Computed values

| formula | space group | system | functional | remark | result | lab value |
|---|---|---|---|---|---|---|
| Y2S2Se | Immm | (100) surface, 12.0 Å film | rev-vdW-DF2 | doubtful: it includes the strain energy of another functional's geometry | surface energy 1.06 J/m2 | - |
| Ba2MgSeO6(110) surface | Fm-3m, cubic | slab thickness = 5.6 Å | SOGGA | doubtful: it includes the strain energy of another functional's geometry | surface energy 1.17 J/m2 | - |
| Ti3Co2Al3(10-10) surface | P-62m, hexagonal | slab thickness = 5.8 Å | GGA-PBEsol | - | density of states within about 0.2 eV of the Fermi level 0.987 states/eV per atom | - |
| AlSiCN | P3m1, trigonal | vanadium incorporated on the Si sublattice, substituted fraction x = 1/18 | DFT-LDA | doubtful: it includes the strain energy of another functional's geometry | substitution energy 2.40 eV | - |
| MnTe2S6 | C2/m, monoclinic | two-dimensional crystal, 1-layer | DFT-LDA | - | electron affinity 5.68 eV | - |
| GeSbF5 | P1, triclinic | - | DD-RSH-CAM | - | theoretical widest gap near the Fermi level 7.316 eV; theoretical gap between filled and empty levels 7.316 eV | - |
| TaNb2Al(110) surface | P4/mmm, tetragonal | slab thickness = 9.5 Å | r²SCAN | - | work function 4.80 eV | - |
| W2ReS5Se | Cm, monoclinic | - | DFT-LDA | - | density of states within about 0.2 eV of the Fermi level 0.414 states/eV per atom | - |
| K2Li2SnTe4(110) surface | Fmm2, orthorhombic | slab thickness = 17.3 Å | HSE | - | electron affinity 3.99 eV | - |
| alpha-Zn3P2 | - | Se_P defect (site 2 of 3), substituted fraction x = 1/16 | AM05 | - | theoretical widest gap near the Fermi level 0.342 eV; theoretical gap between filled and empty levels 0.000 eV | undoped Zn3P2 (P42/nmc): band gap 1.5 eV (300 K, direct) |
| SnSi4C3Ge2 | Imm2, orthorhombic | - | DFT-LDA | doubtful: it includes the strain energy of another functional's geometry | formation energy 0.25 eV/atom | - |
| GdPd2Ge2 | Fmmm | - | HSE | - | theoretical band gap 0.00 eV | - |
| Bi2Sb2STe5 | Cm | Se substituting for Te (site 5 of 5), 1 in 15 | PET-OMat-S (machine-learned potential) | doubtful: it includes the strain energy of another functional's geometry | substitution energy -0.10 eV | - |
| CaAs2(010) surface | Pnma, orthorhombic | slab thickness = 7.6 Å | r²SCAN | - | mean distance to the nearest neighbour 2.594 Å; distance between the film's outermost nuclei 6.067 Å; shortest distance between two atoms 2.416 Å | - |
| Ba2PbZr3O9 | C2, monoclinic | - | r²SCAN | - | energy of mixing from PbZrO3 and BaZrO3 in the Amm2 structure 3.707 meV/atom | - |
| ZrMn2B2 | I4/mmm, tetragonal | neutral Vac_Zr defect, relative to the pure elements, supercell of 25 atoms | r²SCAN | - | formation energy 5.91 eV | - |
| Al4As3P | Pm-3m | - | SevenNet-0 (machine-learned potential) | - | volume 18.1 Å³/atom | - |
| Ag2Te2Se(001) surface | C2/m, monoclinic | slab thickness = 17.1 Å | DFT-LDA | doubtful: it includes the strain energy of another functional's geometry | surface energy 0.57 J/m2 | - |
| Mg5In2Ga | C2/m, monoclinic | neutral Mg_i defect, relative to the pure elements, supercell of 32 atoms | PET-MAD-S 1.6 (machine-learned potential) | - | formation energy 0.95 eV | - |
| LaAg3In2 | P63/mmc | - | GGA-PBEsol | - | volume 21.8 Å³/atom | - |
| Cd2Sn4Zn2O7N | Cm | middle pair | DFT-LDA | doubtful: it includes the strain energy of another functional's geometry | interaction energy of the pair (negative for attraction) -0.684 eV | - |
| AgIn5S4Se4 | P-42m | Al substituting for In (next to 2 S and 2 Se), 1 in 10 | MACE-MPA-0+D3(BJ) (machine-learned potential) | - | substitution energy -0.85 eV | - |
| Au3Sn2(010) surface | Fdd2, orthorhombic | slab thickness = 3.5 Å | MACE-MPA-0 (machine-learned potential) | - | surface energy 0.46 J/m2 | - |
| LaIrAl | Pnma, orthorhombic | neutral Vac_Al defect, relative to the pure elements, supercell of 24 atoms | GGA-PBEsol | - | formation energy 2.28 eV | - |
| Sc3Ir2Zn | P4/mmm, tetragonal | neutral Ir_Sc defect (14-fold site), supercell size: 24 atoms | r2SCAN+SOC | - | density of states within about 0.4 eV of the Fermi level 0.396 states/eV per atom | - |
| LiSrAs | Pnma, orthorhombic | - | GGA-PBEsol | - | volume 22.6 Å³/atom | volume 23.13 Å³/atom (295 K, diffraction) |
| CoPtNi5 | R3m, rhombohedral | - | PET-OMat-S (machine-learned potential) | - | bulk modulus 208 GPa | - |
| CaIrGaAl | R3m, rhombohedral | neutral Vac_Al defect, supercell size: 52 atoms | AM05 | - | density of states within about 0.4 eV of the Fermi level 0.438 states/eV per atom | - |
| NbVMoAl | Ama2, orthorhombic | - | r²SCAN | - | density of states within about 0.4 eV of the Fermi level 1.062 states/eV per atom; energy of mixing from V2MoAl and Nb2MoAl in the Ama2 structure 38.92 meV/atom | - |
| BaAs2P(001) surface | C2/m, monoclinic | slab thickness = 9.0 Å | GGA-PBEsol | - | surface energy 0.54 J/m2 | - |
| ordered Cd0.2Hg0.4Zn0.4Se | Cm, monoclinic | Al_Zn defect (site 1 of 2), substituted fraction x = 1/6 | r²SCAN | - | theoretical gap between filled and empty levels 0.000 eV | - |
| ordered InP0.5As0.5 | Pmm2, orthorhombic | neutral Vac_In defect (site 3 of 5), supercell size: 32 atoms | optB88-vdW | - | largest spin moment on one atom 0.233 μB | - |